Simulation summary

1. alpha-PbCsBr3, +3% equibiaxial strain in (111), other strain components zero: GGA-PBEsol (remark: without LO-TO splitting) ω_max(Γ) 74 cm^-1
2. tetragonal PbCuAs (P42/mmc): GGA-PBEsol (remark: without LO-TO splitting) ω_max(Γ) 351 cm^-1
3. tetragonal SnTiSrPbO6 (P4/mmm): SevenNet-0 (machine-learned potential) (remark: without LO-TO splitting) ω_max(Γ) 737 cm^-1
4. GeBiSbTe4, nanosheet, isotropic in-plane strain of -1%: GGA-PBE (remark: without LO-TO splitting) ω_max(Γ) 182 cm^-1
5. tetragonal TaAs2 (I4/mmm): PBE+D3(BJ) (remark: without LO-TO splitting) ω_max(Γ) 226 cm^-1; vs measured: TaAs2 (C2/m): highest zone-centre phonon = 286 cm⁻¹ (by Raman scattering, on a single crystal)
6. wurtzite SiGe (P63mc): GGA-PBE (remark: without LO-TO splitting) ω_max(Γ) 399 cm^-1; vs measured: Si0.5Ge0.5 (diamond-type random alloy, Fd-3m): highest zone-centre phonon = 490 cm⁻¹ (film, 300 K, Raman scattering)
7. trigonal Ta2Co3Si4 (P-3m1): MACE-MPA-0 (machine-learned potential) (remark: without LO-TO splitting) ω_max(Γ) 341 cm^-1
8. RuSi2 (Fm-3m), on the lattice of NiSi2: GGA-PBE (remark: without LO-TO splitting) ω_max(Γ) 346 cm^-1
9. cubic ZnLa (Pm-3m): GGA-PBEsol (remark: without LO-TO splitting) ω_max(Γ) 124 cm^-1
10. hexagonal ordered Sn0.5Ge0.5 (P63mc), uniaxially strained by +2.4% along [0001]: GGA-PBEsol (remark: without LO-TO splitting) ω_max(Γ) 230 cm^-1
11. osbornite (TiN), +3.6% equibiaxial strain in (001), other strain components zero: GFN1-xTB (tight binding) (remark: without LO-TO splitting) ω_max(Γ) 272 cm^-1
12. tetragonal AgHf2 (I4/mmm): GGA-PBEsol (remark: without LO-TO splitting) ω_max(Γ) 161 cm^-1
13. hexagonal NiCo4Y (P-6m2): SevenNet-0 (machine-learned potential) (remark: without LO-TO splitting) ω_max(Γ) 277 cm^-1
14. hexagonal ordered InSe0.5S0.5 (P-6m2): PBE+D3 (remark: without LO-TO splitting) ω_max(Γ) 274 cm^-1
15. cubic ZnAg (Pm-3m), constrained to the HfZn lattice: GGA-PBEsol (remark: without LO-TO splitting) ω_max(Γ) 111 cm^-1
16. monoclinic ZnHg4CdTe6 (Cm): PET-OMat-S (machine-learned potential) (remark: without LO-TO splitting) ω_max(Γ) 152 cm^-1
17. rhombohedral GaInPAs (R3m): PET-OMat-S (machine-learned potential) (remark: without LO-TO splitting) ω_max(Γ) 304 cm^-1
18. hexagonal BiCu (P63/mmc), ε = +3.6% along [1-100], all other strain components zero: PET-MAD-S 1.6 (machine-learned potential) (remark: without LO-TO splitting) ω_max(Γ) 176 cm^-1
19. trigonal ZnCdSrAs2 (P3m1), (0001) in-plane biaxial strain of +2%: GGA-PBEsol (remark: without LO-TO splitting) ω_max(Γ) 180 cm^-1
20. trigonal TiS2 (P-3m1), uniaxially strained by -2.4% along [1-100]: GFN1-xTB (tight binding) (remark: doubtful: it relaxed to a cell whose proportions differ from the given one's by over 8%; without LO-TO splitting) ω_max(Γ) 315 cm^-1
21. beta-AgLi (Pm-3m), uniaxially strained by -1% along [110]: GGA-PBEsol (remark: without LO-TO splitting) ω_max(Γ) 344 cm^-1
22. GeSi5 (I-4m2): LDA (remark: without LO-TO splitting) ω_max(Γ) 506 cm^-1
23. cubic Ca3CTe (Pm-3m), ε = -2.25% along [001], all other strain components zero: RPBE (remark: without LO-TO splitting) ω_max(Γ) 374 cm^-1
24. tetragonal ZnLiPSe4 (I-4): GGA-PBEsol (remark: without LO-TO splitting) ω_max(Γ) 428 cm^-1